{"formula": "sphalerite (ZnS)", "experiment": "volume 19.09 Å³/atom (diffraction)", "xc": "DFT (r2SCAN)", "mean atomic volume [Å^3/atom]": 19.5}
{"formula": "barium yttrium oxide BaY2O2", "sg": "I4/mmm, No. 139", "xc": "SCAN", "density of states within about 0.2 eV of the Fermi energy [states/eV per atom]": 0.526}
{"formula": "SnGeSe4", "case": "sheet", "xc": "DFT (r2SCAN)", "ionization energy [eV]": 6.11}
{"formula": "Ga4Al3As7", "sg": "C2", "case": "C2 order with 48% unlike pairs", "xc": "rev-vdW-DF2", "remark": "doubtful: it includes the strain energy of another functional's geometry", "energy relative to the C2 ordering with 62% unlike pairs [meV atom⁻¹]": -0.942}
{"formula": "MgZnBiSbN4", "sg": "Pc, No. 7", "case": "+1% biaxial strain in the (001) plane", "xc": "DFT (r2SCAN)", "E_onset (α = 10 μm⁻¹) [eV]": 1.946, "R(589 nm) [%]": 38.83, "refractive index at 589 nm": 3.858, "extinction coefficient at 589 nm": 1.276, "refractive index at 193 nm": 2.115, "extinction coefficient at 193 nm": 1.413}
{"formula": "ordered In2S0.5Se0.5Te2", "sg": "Cm, No. 8", "xc": "rVV10", "density of states within about 0.2 eV of the Fermi energy [states/eV per atom]": 0.214}
{"formula": "intermetallic CrPt2In", "sg": "P4/mmm, No. 123", "case": "+2.4% biaxial strain in the (001) plane, other dimensions held", "xc": "PBEsol+DMFT", "maximum PM-phase persistent d-shell moment [μB]": 4.328, "highest instantaneous on-site magnetic moment of the d electrons [μB]": 4.415}
{"formula": "calcium aluminum bismuth oxide Ca2AlBiO6", "sg": "Fm-3m, No. 225", "xc": "DFT (r2SCAN)", "mean atomic volume [Å^3/atom]": 12.0}